DFT (LDA) run on Ga2SeS (R3m), free-standing 2D crystal, thickness of 4 layers finished: cleavage energy Ecl = 0.15 J/m^2
optB88-vdW run on TaWMoSe6 (Cm), free-standing 2D crystal, 1L (remark: doubtful: it includes the strain energy of another functional's geometry) finished: formation energy from the elements = -0.53 eV per atom
r2SCAN+SOC run on Ge7SSe3Te3 (Cm), Sb on the Ge site (SbGe) (site 2 of 7), 1 out of 28 (remark: doubtful: it includes the strain energy of another functional's geometry) finished: ΔE_sub = 0.81 eV
DFT (r2SCAN) run on Ga7N2P3As2 (P1), neutral native N interstitial (N_{i}), relative to the pure elements, supercell of 28 atoms finished: formation energy = 1.92 eV
PBE0 run on In5Al3As6Sb2 (P1) finished: calculated maximum gap around the Fermi energy = 1.485 eV, calculated highest occupied to lowest unoccupied eigenvalue gap = 1.485 eV
DFT (r2SCAN) run on Sn2GeSi9 (P1), P on the Sn site (PSn) (next to 2 Ge and 2 Si), 1 out of 4 finished: lattice parameter a = 3.936 Å, length of lattice vector b = 6.913 Å, cell length c = 10.38 Å, average distance from the impurity site to the 4 nearest atoms = 2.396 Å, relative change in volume per atom = -2.912 %
MACE-MPA-0 (machine-learned potential) run on Rb2CuAuO4 (Amm2) finished: V/N = 21.8 Å3/atom
OFR2 run on Pb2CdSSe2 (I4mm) (remark: doubtful: the gap is so narrow that the bands may be crossed or inverted) finished: calculated energy gap = 0.06 eV
TM run on MgHf2C(11-20) surface (R-3m), 8.1 Å thick layer finished: density of states N(E) averaged over approximately EF ± 0.2 eV = 0.797 states/eV per atom
DFT-PBEsol run on LaIrRhSnP(100) surface (P4/nmm), 6.2 Å thick layer finished: surface energy γ = 1.26 J/m^2
HISS run on NbWS2Te2, neutral antisite S on the Te sublattice (STe) (next to 2 Nb and 1 W) in a sheet, calculated in a cell of 36 atoms finished: density of states N(E) averaged over approximately EF ± 0.4 eV = 0.269 states/eV per atom
r2SCAN+D3(BJ)-ATM run on HfSi2 (hafnium disilicide) (P6222), (11-20) slab, 10.6 Å thick layer finished: surface energy γ = 2.05 J/m^2
DFT (r2SCAN) run on Ti4MoWSe2Te10 (Cm) (remark: doubtful: it includes the strain energy of another functional's geometry) finished: formation energy from the elements = -0.55 eV per atom
PET-OMat-S (machine-learned potential) run on orthorhombic TiNiSi (Pnma) finished: V/N = 13.2 Å3/atom [experiment: volume 13.19 Å³/atom (diffraction)]
EAM (force field) run on NiAu3(110) surface (P4/mmm), 10.2 Å thick layer finished: surface energy γ = 1.15 J/m^2
hybrid DFT (HSE06) run on Ti5ZnGa2(100) surface (I4/mmm), 6.0 Å thick layer finished: density of states N(E) averaged over approximately EF ± 0.2 eV = 0.624 states/eV per atom